Simulation summary

## tetragonal Ta-Ru-Cu compound Ta2RuCu (P4mm, No. 99)
PBEsol results
remark: without LO-TO splitting
highest Γ-point phonon frequency: 215 1/cm

## tetragonal ordered In0.25Ga0.5Al0.25P (P-42m, No. 111)
PBEsol results
remark: without LO-TO splitting
highest Γ-point phonon frequency: 420 1/cm

## Ir2RhPt (I4/mmm)
r2SCAN results
remark: without LO-TO splitting
highest Γ-point phonon frequency: 203 1/cm

## monoclinic Au-Cu-Al compound AuCuAl2 (P2/m, No. 10)
PET-OMAD-S (machine-learned potential) results
remark: without LO-TO splitting
highest Γ-point phonon frequency: 359 1/cm

## tetragonal GaIn2PSb2 (I-4m2, No. 119)
PBEsol results
remark: without LO-TO splitting
highest Γ-point phonon frequency: 285 1/cm

## WMoIrPt (Pmm2)
PET-OMat-S (machine-learned potential) results
remark: without LO-TO splitting
highest Γ-point phonon frequency: 201 1/cm

## tetragonal BNO4 (I-4, No. 82)
PET-OMAD-S (machine-learned potential) results
remark: without LO-TO splitting
highest Γ-point phonon frequency: 973 1/cm

## diamond (carbon), at 8 GPa
PET-OMAD-S (machine-learned potential) results
remark: without LO-TO splitting
highest Γ-point phonon frequency: 1298 1/cm
lab value: C (diamond, Fd-3m) at ambient pressure: highest zone-centre phonon = 1332 cm⁻¹ (single crystal, Raman)

## LiBSiO4 (I-4), +1.6% biaxial strain in the (001) plane
PBEsol results
remark: without LO-TO splitting
highest Γ-point phonon frequency: 976 1/cm

## rock-salt barium monosulfide, at 1 GPa
PBEsol results
remark: without LO-TO splitting
highest Γ-point phonon frequency: 152 1/cm
lab value: BaS (Fm-3m) at ambient pressure: highest zone-centre phonon = 150 cm⁻¹ (infrared reflection TO mode)

## CrB-type niobium monoboride, +1% uniaxial strain along [010]
SevenNet-0 (machine-learned potential) results
remark: without LO-TO splitting
highest Γ-point phonon frequency: 574 1/cm

## tetragonal ordered InP0.5As0.5 (P-4m2, No. 115)
PET-OMAD-S (machine-learned potential) results
remark: without LO-TO splitting
highest Γ-point phonon frequency: 297 1/cm

## cubic ordered Zr0.25Hf0.75N (Pm-3m, No. 221)
PBEsol results
remark: without LO-TO splitting
highest Γ-point phonon frequency: 524 1/cm

## fluorite-type Ga2Au, at 10 GPa
PBEsol results
remark: without LO-TO splitting
highest Γ-point phonon frequency: 183 1/cm

## cubic Hf-Au-Al compound HfAu2Al (Fm-3m, No. 225)
PET-OMAD-S (machine-learned potential) results
remark: without LO-TO splitting
highest Γ-point phonon frequency: 201 1/cm

## TiMoGe (P3m1)
PBEsol results
remark: without LO-TO splitting
highest Γ-point phonon frequency: 287 1/cm

## tetragonal Ti-Nb-Al compound TiNb2Al (P4/mmm, No. 123)
r2SCAN results
remark: without LO-TO splitting
highest Γ-point phonon frequency: 304 1/cm

## hexagonal beryllium (Be) (P6_3/mmc, No. 194), at 1.5 GPa
PBEsol results
remark: without LO-TO splitting
highest Γ-point phonon frequency: 708 1/cm

## pyrite-type rhodium diselenide
PBEsol results
remark: without LO-TO splitting
highest Γ-point phonon frequency: 236 1/cm

## tetragonal diplatinum silicide, at 1.5 GPa
RPBE results
remark: without LO-TO splitting
highest Γ-point phonon frequency: 320 1/cm

## antifluorite Li2Se (Fm-3m)
PBEsol results
remark: without LO-TO splitting
highest Γ-point phonon frequency: 353 1/cm

## tetragonal ordered ZnS0.5Se0.5 (P-4m2, No. 115)
PBEsol results
remark: without LO-TO splitting
highest Γ-point phonon frequency: 286 1/cm

## trigonal Hf2CP (P-3m1, No. 164)
SevenNet-0 (machine-learned potential) results
remark: without LO-TO splitting
highest Γ-point phonon frequency: 501 1/cm

## trigonal TaHf2C2N (P3m1, No. 156)
r2SCAN results
remark: without LO-TO splitting
highest Γ-point phonon frequency: 622 1/cm